Computed values

We ran r2SCAN meta-GGA on hexagonal ZrPt$_{3}$ and found that its V/N is 16.3 Å³/atom. Measurements on ZrPt3 (Pm-3m) find a volume of 15.88 Å³/atom (diffraction).